YPd2CuGa2 in P-3m1 by GGA-PBEsol => volume 17 Å^3/atom
ZrTaN in P4/nmm by LDA => DOS within ~0.2 eV of EF 0.456 states/eV per atom
L10 VIr in P4/mmm, +3.6% shear strain between [110] and [001] by PBEsol+D3(BJ)-ATM => DOS within ~0.2 eV of EF 1.051 states/eV per atom, average vF 4.594 10⁵ m/s, E_strained − E_unstrained 9.609 meV atom⁻¹, shear stress 6.460 GPa
W3TiCN3 in Amm2 by MACE-MPA-0 (machine-learned potential) => volume 10 Å^3/atom
PbNa2GeSe4 in Cm by LC-ωPBE => calculated minimum direct band gap 6.854 eV
La2O in P4/mmm by GGA-PBEsol => ρλ perpendicular to the c-axis 8.426 10⁻¹⁶ Ω m², ρλ along the c-axis 8.894 10⁻¹⁶ Ω m²
Ag2GeS3 in Cc, (010)-plane biaxial strain: +1% by r²SCAN => volume 22 Å^3/atom [measured: unstrained Ag2GeS3 (Cmc21): volume 22.06 Å³/atom (diffraction)]
V2MgO6 in C2/m, 16 GPa by DD-r2SCANH => calculated minimum direct band gap 4.207 eV
CuGeF6 in P-1, (001)-plane biaxial strain: -1% by HSE => maximum site-projected spin moment 0.869 μ_B
MoTiN2 in P-6 by GGA-PBEsol (remark: without LO-TO splitting) => highest Γ-point phonon frequency 695 cm^-1
HfZrMn4 in F-43m, -1% uniaxial strain along [110] by PBEsol+DMFT => max. long-lived d moment (PM state) 0.810 μ_B, maximum instantaneous local moment of a d shell 2.178 μ_B, quasi-particle mass in units of the bare band mass 1.810
Si5CGe4 in R3m, uniaxial strain ∥ [0001]: -3%, transverse dimensions constant by GFN1-xTB (tight binding) => DOS within ~0.2 eV of EF 0.055 states/eV per atom, E_strained − E_unstrained 11.12 meV atom⁻¹, applied uniaxial stress (σ > 0 for tension) -5.914 GPa
In4SSeTe4 in Pm by r2SCAN+D3(BJ) => volume 29 Å^3/atom
trigonal Se in P3121 by rev-vdW-DF2 => calculated band gap 0.5 eV [measured: band gap 1.79 eV]
CuLuS2 in P3m1 by DD-RSH-CAM => calculated band gap 3.0 eV
InGeTe2 in R-3m, (0001) biaxial strain, ε∥ = +3%, ε⊥ = 0 by r²SCAN => lowest zone-center optical phonon frequency (negative if imaginary) -45.98 cm^-1